We ran GGA-PBEsol on the (010) surface of monoclinic CuYSrS3 (P21/m) (slab thickness = 3.9 Å) and found that its VBM depth below vacuum is 4.87 eV. When a Sb atom occupying a Pb lattice site in cubic PbY3C (Pm-3m) (sublattice concentration 1/8) is calculated with HSE, the energy of substitution is -0.29 eV. We ran HSE on monoclinic Y3Ca3P3TeS2 (Cm) and found that its average distance from Te to its 6 nearest neighbors is 3.063 Å and its average distance from S to its 6 nearest neighbors is 2.938 Å. When a neutral Zr-on-Al antisite defect in monoclinic Sn2AlZr5 (C2/c) (calculated in a cell of 32 atoms) is calculated with HSE, the near-Fermi-level density of states (DOS, window half-width ≈ 0.4 eV) is 0.761 states/eV per atom. When C substituting for N in K2NiPbN6O12 (Fm-3) (1 in 12) is calculated with DD-RSH-CAM, the calculated largest energy gap near the Fermi level is 4.608 eV, the calculated energy separation between the highest filled and lowest empty states is 4.608 eV, the total spin moment per cell is 3 μB and the maximum atom-resolved spin moment is 1.819 μB. We ran N12 on orthorhombic BiNiHf (Pmma) and found that its calculated electronic band gap is 0.00 eV. When an isolated sheet of rhombohedral GeSe (germanium selenide) (R-3m) (1L nanosheet) is calculated with WC (remark: doubtful), the VBM depth below vacuum is 5.70 eV. Experiment gives GeSe (orthorhombic (GeS-type, Pnma)) an ionisation energy of 5.47 eV (photoemission). When monoclinic Ag2Cr2SbS6 (C2/m) is calculated with TM, the total magnetic moment per atom is 0.45 Bohr magnetons per atom.